| crystal | symmetry | system | functional | remark | result | observed |
|---|---|---|---|---|---|---|
| AlInWO6 | P312 | - | PBEsol | - | average volume per atom 10.5 Å³ per atom | - |
| GeSiSn2 | P-4m2, tetragonal | - | PET-OMAD-S (machine-learned potential) | - | elastic tensor component C44 35.50 GPa; Voigt-Reuss-Hill Poisson ratio ν_VRH 0.282; empirical Vickers hardness estimate 4.152 GPa; longitudinal sound speed in the polycrystalline material 4.231 km s⁻¹; transverse sound velocity vt of the polycrystalline aggregate 2.330 km s⁻¹; Debye temperature from elastic constants 255.5 K | - |
| OSb2Sr4 | I4mm, tetragonal | - | r²SCAN | - | hole effective mass (harmonic mean over directions) 0.323 m_e; isotropic shear modulus μ (Hill approximation) 28.24 GPa; VRH Young's modulus 69.08 GPa; elastic tensor component C11 93.21 GPa; elastic tensor component C12 21.36 GPa | - |
| Ta2V | I4/mmm, tetragonal | - | HSE06 | - | density of states N(E) averaged over approximately EF ± 0.2 eV 1.135 states/eV per atom; ⟨vF⟩ 5.257 10⁵ m/s | - |
| AsP | P-3m1 | at 4 GPa | r2SCAN+D4 | - | average volume per atom 19.8 Å³ per atom | - |
| As2B5Ga2Sb5 | R3m, rhombohedral | - | MACE-MPA-0 (machine-learned potential) | doubtful: it relaxed to a cell whose proportions differ from the given one's by over 8% | bulk modulus B0 76 GPa | - |
| MoSiGe | P3212 | - | TASK | doubtful: the gap is so narrow that the bands may be crossed or inverted | calculated direct band gap 0.610 eV | - |
| Hg3Zn2Te5 | R3m | - | LDA | - | calculated energy gap 0.00 eV | - |
| BeSe2Te3Zn4 | Cm, monoclinic | - | PBEsol | doubtful | mean electronic dielectric constant ε∞ 8.227; isotropically averaged refractive index n(λ → ∞) 2.868 | - |
| IrNi2InB | P4/mmm | - | r²SCAN | - | density of states N(E) averaged over approximately EF ± 0.4 eV 0.447 states/eV per atom | - |
| Po3SSr4 | Pm-3m, cubic | - | PBEsol | - | hole effective mass (harmonic mean over directions) 0.266 m_e; isotropic shear modulus μ (Hill approximation) 21.38 GPa; VRH Young's modulus 53.24 GPa; ω_max(Γ) of the simulation cell 137.6 cm-1; Voigt-Reuss-Hill Poisson ratio ν_VRH 0.245; longitudinal sound speed in the polycrystalline material 3.293 km s⁻¹ | - |
| powellite (calcium molybdate) | - | - | G0W0+BSE | - | lowest direct exciton binding energy 1.371 eV; excitation energy of the lowest-lying bright excitonic state 4.436 eV; refractive index n at 589 nm with electron-hole interaction 2.048 | refractive index = 2 (powellite) |
| HgPb4S3Se2 | I4mm, tetragonal | - | rev-vdW-DF2 | - | average volume per atom 26.6 Å³ per atom | - |
| orthorhombic barium disilicide | Pnma, orthorhombic | [010] axis strained uniaxially by -3% | HSE06 | - | calculated direct band gap 1.500 eV | BaSi2 (Pnma): smallest direct gap = 1.39 eV (film, 500 nm, 295 K, direct absorption edge from photocurrent spectrum) |
| CuInSiO4 | Imma | - | r²SCAN | - | hole effective mass (harmonic mean over directions) 1.236 m_e | - |
| Al5NP4 | R3m, rhombohedral | - | PBEsol | - | elastic tensor component C13 55.30 GPa; elastic tensor component C33 201.3 GPa; elastic tensor component C44 39.98 GPa; Voigt-Reuss-Hill Poisson ratio ν_VRH 0.307; empirical Vickers hardness estimate 6.351 GPa; longitudinal sound speed in the polycrystalline material 7.819 km s⁻¹ | - |
| beta-tellurium trioxide | - | +1.6% [0001] uniaxial strain, lateral dimensions fixed | PBEsol | - | total energy per atom referenced to zero strain 2.111 meV atom⁻¹; uniaxial tensile stress (negative in compression) 3.916 GPa | - |
| LiSScTe | P3m1, trigonal | - | r²SCAN | - | ω_max(Γ) of the simulation cell 394.6 cm-1 | - |
| CdHg3ZnS5 | R3m | at 1 GPa | PBEsol | without LO-TO splitting | maximum zone-center phonon frequency (no LO-TO splitting) 324 cm-1 | - |
| CHf2NTi | R3m, rhombohedral | - | SCAN | doubtful: it includes the strain energy of another functional's geometry | enthalpy of formation -1.28 eV per atom | - |
| Hf2S | P63/mmc | - | HSE03 | without LO-TO splitting | maximum zone-center phonon frequency (no LO-TO splitting) 323 cm-1 | - |
| Br2ClInSr | P21/m, monoclinic | (001) in-plane biaxial strain of +2.4% | PBEsol | - | lowest Γ-point phonon frequency excluding acoustic modes (imaginary reported as negative) 27.84 cm-1; mean electronic dielectric constant ε∞ 3.988; isotropically averaged refractive index n(λ → ∞) 1.997 | - |
| AsHgI3Zn2 | Pm, monoclinic | (010) in-plane biaxial strain of +1.6% | r²SCAN | without LO-TO splitting | maximum zone-center phonon frequency (no LO-TO splitting) 251 cm-1 | - |
| WP2 | Cmc21 | -1% biaxial strain in the (001) plane | r²SCAN | - | length of lattice vector a 3.150 Å; unit-cell parameter b 11.06 Å; lattice constant c 5.024 Å; D_calc 9.326 g/cc; average nearest-neighbor distance 2.259 Å; shortest P–neighbor distance in the first coordination shell 2.154 Å | WP2 (Cmc21): a = 3.165, b = 11.16, c = 4.973 Å (diffraction, on the paper's own axes); unstrained WP2 (MoP2 type, Cmc21): density = 9.17 g/cm³ |